formula  symmetry  theory  remark  highest Γ-point phonon frequency [cm-1]  experiment
MgLu2GeO6  P2_1/c  HSE06  without LO-TO splitting  699  -
W2Ca5SrO12  R3  HSE06  without LO-TO splitting  839  -
ScAlO3  R3c  r²SCAN  without LO-TO splitting  719  -
alpha-Al2O3  R-3c  r²SCAN  without LO-TO splitting  758  highest zone-centre phonon = 751 cm⁻¹ (corundum, ceramic, Raman backscattering)
BaMoO4  Pna21  r²SCAN+U  without LO-TO splitting  919  BaMoO4 (I41/a): highest zone-centre phonon = 892 cm⁻¹ (spontaneous Raman)
PbBi6O4(PO4)4  P-1  HSE06  without LO-TO splitting  1064  -
TaErCa2O6  Pc  r²SCAN  without LO-TO splitting  757  -
NdHfGeTaO8  C2  r²SCAN  without LO-TO splitting  804  -
Sr7Mg5Si8O28  P1  r²SCAN  without LO-TO splitting  1084  -
Al4MgCaO8  P2_1/m  HSE06  without LO-TO splitting  815  -
TaScCa2O6  R3  r²SCAN  without LO-TO splitting  820  -
palmierite-type Ba3Nb2O8  R-3m  r²SCAN  without LO-TO splitting  856  -
beryllium silicon nitride (BeSiN2)  Pna2_1  HSE06  without LO-TO splitting  1068  -
ZrAcO2N  Pnma  r²SCAN  without LO-TO splitting  764  -
BeZn4Ca15O20  P1  r²SCANh  without LO-TO splitting  836  -
Zr2Sb2O7  C2/c  r²SCAN  without LO-TO splitting  722  -